Calculated properties

## Mn$_3$SnO$_8$ (space group #3)
r2SCAN+U results
2p-projected electron count per O site in the occupied bands: 4.9
occupied O 2p band center relative to the valence band maximum: -2.93 eV

## Ca3Rh9Sn3Si2 (space group P-62m)
r2SCAN meta-GGA results
closest Rh–Si contact distance: 2.37 Å
closest Rh–Sn contact distance: 2.68 Å
closest Ca–Rh contact distance: 2.94 Å

## Ce$_2$PaO$_6$ (space group #71)
r2SCAN meta-GGA results
reflectance (λ = 450 nm): 19 %
reflectance (λ = 550 nm): 17 %
reflectance (λ = 633 nm): 16 %
reflectance (λ = 650 nm): 16 %

## SrMg$_2$Sn (space group #129), 119Sn Mössbauer spectrum
r2SCAN meta-GGA results
Sn isomer shift δ (vs. CaSnO$_3$ or SnO$_2$): 1.81 mm/s
quadrupolar splitting for Sn: -0.85 mm/s
main component V$_{zz}$ of the EFG tensor at Sn: 10.2 ×10²¹ V/m²
asymmetry parameter of the electric field gradient at Sn: 0.00

## TiNiCuZn (space group #216)
r2SCAN meta-GGA results
electronic DOS at the Fermi energy: 0.78 per eV per atom

## CsMgPuTe$_3$ (space group #63)
r2SCAN+rVV10 results
volume per atom: 38.3 A^3/atom

## Ag$_5$Bi (space group #65)
r2SCAN meta-GGA results
heat of formation: 0.07 eV/atom

## NbGaAl2 (space group I-4m2)
r2SCAN meta-GGA results
reflectance (λ = 450 nm): 53 %
reflectance (λ = 550 nm): 50 %
reflectance (λ = 633 nm): 53 %
reflectance (λ = 650 nm): 53 %

## Rb$_2$CrCl$_5$·H$_2$O (space group #62)
r2SCAN+U results
volume per atom: 22.4 A^3/atom
lab value: volume = 21.94 Å³/atom (295 K, diffraction)

## EuIr2B2 (space group Fddd)
r2SCAN meta-GGA results
plasma frequency ω$_p$: 2.46 eV
RMS Fermi velocity: 3.38 ×10⁵ m/s
interconnect figure of merit ρλ: 31.1 ×10⁻¹⁶ Ω m²
lowest free-carrier plasma energy: 2.00 eV
plasma frequency along the direction where it is highest: 2.74 eV
ρλ product along the best axis: 24.3 ×10⁻¹⁶ Ω m²

## C5H9NO2PbS (space group P21)
r2SCAN+rVV10 results
CBM effective mass: 1.70 mₑ

## K4GeO4 (space group P-1)
r2SCAN meta-GGA results
E above hull: 0.0 meV atom⁻¹
E$_{coh}$: 3.89 eV/atom
density: 2.95 g/cm3

## LaHfRh (space group #129)
r2SCAN meta-GGA results
main component V$_{zz}$ of the EFG tensor at La: 3.51 ×10²¹ V/m²
asymmetry parameter of the electric field gradient at La: 0.00
unsigned quadrupole coupling constant (QCC) of La: 17.5 MHz
highest ν$_{NQR}$(La): 3.75 MHz
main component V$_{zz}$ of the EFG tensor at Hf: 16.4 ×10²¹ V/m²
asymmetry parameter of the electric field gradient at Hf: 0.00

## Zr$_6$FeZn (space group #139)
r2SCAN meta-GGA results
plasma frequency ω$_p$: 2.89 eV
RMS Fermi velocity: 2.96 ×10⁵ m/s
interconnect figure of merit ρλ: 18.5 ×10⁻¹⁶ Ω m²
lowest free-carrier plasma energy: 2.09 eV
plasma frequency along the direction where it is highest: 3.21 eV
ρλ product along the best axis: 14.8 ×10⁻¹⁶ Ω m²

## ScMg$_2$Pd$_3$ (space group #123)
r2SCAN meta-GGA results
bulk modulus B: 106 GPa

## TiCoRhGa (space group #216)
r2SCAN meta-GGA results
electronic DOS at the Fermi energy: 0.31 per eV per atom

## RbSnGeTe$_3$ (space group #63)
r2SCAN+rVV10 results
calculated energy gap including spin-orbit interaction: 0.00 eV

## Y$_2$RhAuIn$_4$ (space group #38)
r2SCAN meta-GGA results
hyperbolic bandwidth: 0.00 eV
avg. Im ε$_{inter}$ for λ from 800 to 2500 nm: 29

## Fr$_2$MgTe$_2$ (space group #72)
r2SCAN+rVV10 results
main component V$_{zz}$ of the EFG tensor at Te: -9.30 ×10²¹ V/m²
asymmetry parameter of the electric field gradient at Te: 0.03

## Ti5Ge3 (space group P63/mcm)
r2SCAN meta-GGA results
avg. Im ε$_{inter}$ for λ from 800 to 2500 nm: 31

## HfCo$_2$Pd (space group #123)
r2SCAN meta-GGA results
calculated band-gap energy: 0.00 eV

## Sc$_2$NiPt (space group #123)
r2SCAN meta-GGA results
remark: metallic, and in good metals electrons carry most of the heat
Pugh's ductility index (B/G): 2.81
longitudinal sound velocity: 4.82 km s⁻¹
shear wave velocity: 2.37 km s⁻¹
mean sound speed: 2.66 km s⁻¹
θ$_D$: 309 K
κ$_L$,min: 0.81 W/(m K)

## NdIr$_3$ (space group #166)
r2SCAN meta-GGA results
electronic DOS at the Fermi energy: 0.84 per eV per atom

## Tl$_2$MgMnF$_6$ (space group #225)
HSE06 hybrid DFT results
calculated band-gap energy: 4.82 eV